DFT-r2SCAN run on SrCaIn₄O₈ (space group R3m) finished: highest phonon frequency = 633 cm-1, highest longitudinal phonon frequency at gamma = 633 cm-1, mean phonon frequency = 304 cm-1, Debye temperature of the mean phonon frequency = 583 K, widest phonon gap = 24 cm-1, zero point energy = 56.6 meV/atom
r2SCAN+rVV10 run on PbSe₃ (space group P2₁/m) finished: highest phonon frequency = 368 cm-1, mean phonon frequency = 109 cm-1, Debye temperature of the mean phonon frequency = 210 K, widest phonon gap = 183 cm-1, zero point energy = 20.3 meV/atom, isochoric specific heat at 298 K = 0.217 J/(g K)
r2SCAN+rVV10 run on RbCaAs (space group P4/nmm) finished: highest phonon frequency = 260 cm-1, highest longitudinal phonon frequency at gamma = 234 cm-1, mean phonon frequency = 121 cm-1, Debye temperature of the mean phonon frequency = 231 K, widest phonon gap = 0 cm-1, zero point energy = 22.4 meV/atom
r2SCAN+rVV10 run on Cs₃AuTe₂ (space group R3̄c) finished: highest phonon frequency = 197 cm-1, highest longitudinal phonon frequency at gamma = 197 cm-1, mean phonon frequency = 64 cm-1, Debye temperature of the mean phonon frequency = 123 K, widest phonon gap = 47 cm-1, zero point energy = 12.0 meV/atom
DFT-r2SCAN run on FeON (space group I4/mmm) (remark: may be too low, without LO-TO splitting) finished: highest phonon frequency = 2041 cm-1
r2SCAN+U+rVV10 run on V₃As₂O₉ (space group P4bm) finished: highest phonon frequency = 1038 cm-1, highest longitudinal phonon frequency at gamma = 1002 cm-1, mean phonon frequency = 401 cm-1, Debye temperature of the mean phonon frequency = 770 K, widest phonon gap = 92 cm-1, zero point energy = 74.6 meV/atom
DFT-r2SCAN run on AgMnSnSe₄ (space group Imma) finished: highest phonon frequency = 233 cm-1, mean phonon frequency = 130 cm-1, Debye temperature of the mean phonon frequency = 250 K, widest phonon gap = 0 cm-1, zero point energy = 24.2 meV/atom, isochoric specific heat at 298 K = 0.281 J/(g K)
DFT-r2SCAN run on orthorhombic perovskite sodium tantalate (space group Pnma) finished: highest phonon frequency = 949 cm-1, mean phonon frequency = 326 cm-1, Debye temperature of the mean phonon frequency = 625 K, widest phonon gap = 201 cm-1, zero point energy = 60.6 meV/atom, isochoric specific heat at 298 K = 0.394 J/(g K)
DFT-r2SCAN run on double perovskite Ba₂YOsO₆ finished: highest phonon frequency = 799 cm-1, mean phonon frequency = 294 cm-1, Debye temperature of the mean phonon frequency = 564 K, widest phonon gap = 140 cm-1, zero point energy = 54.7 meV/atom, isochoric specific heat at 298 K = 0.315 J/(g K)
DFT-r2SCAN run on AgBO2 (space group Cc) finished: highest phonon frequency = 1489 cm-1, highest longitudinal phonon frequency at gamma = 1489 cm-1, mean phonon frequency = 510 cm-1, Debye temperature of the mean phonon frequency = 979 K, widest phonon gap = 113 cm-1, zero point energy = 94.9 meV/atom
DFT-r2SCAN run on Ca₂ZrSnO₆ (space group R3) finished: highest phonon frequency = 760 cm-1, highest longitudinal phonon frequency at gamma = 760 cm-1, mean phonon frequency = 334 cm-1, Debye temperature of the mean phonon frequency = 640 K, widest phonon gap = 104 cm-1, zero point energy = 62.1 meV/atom
r2SCAN+rVV10 run on Ba₄CaTe₅ (space group R3̄m) finished: highest phonon frequency = 194 cm-1, highest longitudinal phonon frequency at gamma = 194 cm-1, mean phonon frequency = 89 cm-1, Debye temperature of the mean phonon frequency = 171 K, widest phonon gap = 0 cm-1, zero point energy = 16.6 meV/atom
DFT-r2SCAN run on Ag₂SiS₃ (space group Cmc2₁) finished: highest phonon frequency = 604 cm-1, highest longitudinal phonon frequency at gamma = 602 cm-1, mean phonon frequency = 211 cm-1, Debye temperature of the mean phonon frequency = 405 K, widest phonon gap = 43 cm-1, zero point energy = 39.2 meV/atom
r2SCAN+U run on lithium nickel phosphate (LiNiPO₄) (space group Cmcm) finished: highest phonon frequency = 1179 cm-1, highest longitudinal phonon frequency at gamma = 1179 cm-1, mean phonon frequency = 477 cm-1, Debye temperature of the mean phonon frequency = 914 K, widest phonon gap = 244 cm-1, zero point energy = 88.6 meV/atom [observed: LiNiPO4 (Pnma): Debye temperature = 645 K (single crystal, from elastic constants)]
r2SCAN+rVV10 run on Ca₂MgAs₂ (space group Cmc2₁) finished: highest phonon frequency = 337 cm-1, highest longitudinal phonon frequency at gamma = 334 cm-1, mean phonon frequency = 174 cm-1, Debye temperature of the mean phonon frequency = 334 K, widest phonon gap = 0 cm-1, zero point energy = 32.4 meV/atom
r2SCAN+U run on CuMg2Co3O8 (space group R3m) (remark: may be too low, without LO-TO splitting) finished: highest phonon frequency = 734 cm-1
r2SCAN+rVV10 run on RbGd₂CuSe₄ (space group Cmcm) finished: highest phonon frequency = 213 cm-1, highest longitudinal phonon frequency at gamma = 212 cm-1, mean phonon frequency = 121 cm-1, Debye temperature of the mean phonon frequency = 232 K, widest phonon gap = 0 cm-1, zero point energy = 22.5 meV/atom
DFT-r2SCAN run on NaEuAsS₄ (space group Ama2) (remark: may be too low, without LO-TO splitting) finished: highest phonon frequency = 410 cm-1
r2SCAN+rVV10 run on CaIn₂SnTe₄ (space group P2/m) finished: highest phonon frequency = 190 cm-1, mean phonon frequency = 88 cm-1, Debye temperature of the mean phonon frequency = 169 K, widest phonon gap = 31 cm-1, zero point energy = 16.4 meV/atom, isochoric specific heat at 298 K = 0.218 J/(g K)
DFT-r2SCAN run on barium peroxide (BaO₂) (space group C2/c) finished: highest phonon frequency = 942 cm-1, mean phonon frequency = 253 cm-1, Debye temperature of the mean phonon frequency = 486 K, widest phonon gap = 566 cm-1, zero point energy = 47.1 meV/atom, isochoric specific heat at 298 K = 0.380 J/(g K)
DFT-r2SCAN run on zinc cyanamide (ZnCN₂) (space group I4̄2d) finished: highest phonon frequency = 2233 cm-1, highest longitudinal phonon frequency at gamma = 2233 cm-1, mean phonon frequency = 566 cm-1, Debye temperature of the mean phonon frequency = 1085 K, widest phonon gap = 720 cm-1, zero point energy = 105.2 meV/atom
DFT-r2SCAN run on Cu₂FeInSe₄ (space group I4̄2m) (remark: may be too low, without LO-TO splitting) finished: highest phonon frequency = 264 cm-1
r2SCAN+U run on SrLaCoO₄ (space group I4mm) finished: highest phonon frequency = 749 cm-1, highest longitudinal phonon frequency at gamma = 691 cm-1, mean phonon frequency = 311 cm-1, Debye temperature of the mean phonon frequency = 597 K, widest phonon gap = 0 cm-1, zero point energy = 57.9 meV/atom
DFT-r2SCAN run on Mg₂Cr₃TiS₈ (space group R3̄m) finished: highest phonon frequency = 407 cm-1, highest longitudinal phonon frequency at gamma = 404 cm-1, mean phonon frequency = 248 cm-1, Debye temperature of the mean phonon frequency = 476 K, widest phonon gap = 19 cm-1, zero point energy = 46.2 meV/atom
DFT-r2SCAN run on Ag₂MnSnS₄ (space group I4̄2m) finished: highest phonon frequency = 347 cm-1, highest longitudinal phonon frequency at gamma = 343 cm-1, mean phonon frequency = 174 cm-1, Debye temperature of the mean phonon frequency = 334 K, widest phonon gap = 35 cm-1, zero point energy = 32.4 meV/atom
r2SCAN+rVV10 run on CaLa₂Se₄ (space group P2/m) finished: highest phonon frequency = 235 cm-1, highest longitudinal phonon frequency at gamma = 235 cm-1, mean phonon frequency = 125 cm-1, Debye temperature of the mean phonon frequency = 241 K, widest phonon gap = 0 cm-1, zero point energy = 23.3 meV/atom
DFT-r2SCAN run on NdMnSbO (space group P4/nmm) finished: highest phonon frequency = 512 cm-1, highest longitudinal phonon frequency at gamma = 495 cm-1, mean phonon frequency = 196 cm-1, Debye temperature of the mean phonon frequency = 377 K, widest phonon gap = 62 cm-1, zero point energy = 36.5 meV/atom
DFT-r2SCAN run on Sr3Ru2O7 (space group I4/mmm) (remark: has imaginary modes; may be too low, without LO-TO splitting) finished: highest phonon frequency = 704 cm-1
DFT-r2SCAN run on D019 Ti₃In (space group P6₃/mmc) finished: highest phonon frequency = 271 cm-1, mean phonon frequency = 182 cm-1, Debye temperature of the mean phonon frequency = 350 K, widest phonon gap = 0 cm-1, zero point energy = 33.9 meV/atom, isochoric specific heat at 298 K = 0.360 J/(g K)
DFT-r2SCAN run on Be2SnSiP4 (space group I-4) finished: highest phonon frequency = 614 cm-1, highest longitudinal phonon frequency at gamma = 614 cm-1, mean phonon frequency = 340 cm-1, Debye temperature of the mean phonon frequency = 653 K, widest phonon gap = 49 cm-1, zero point energy = 63.3 meV/atom
DFT-r2SCAN run on Fe₂Al₅ (space group P6₃/mmc) (remark: has imaginary modes; may be too low, without LO-TO splitting) finished: highest phonon frequency = 441 cm-1
r2SCAN+rVV10 run on BiCu₂InSe₄ (space group I4̄2m) finished: highest phonon frequency = 226 cm-1, highest longitudinal phonon frequency at gamma = 213 cm-1, mean phonon frequency = 122 cm-1, Debye temperature of the mean phonon frequency = 233 K, widest phonon gap = 8 cm-1, zero point energy = 22.6 meV/atom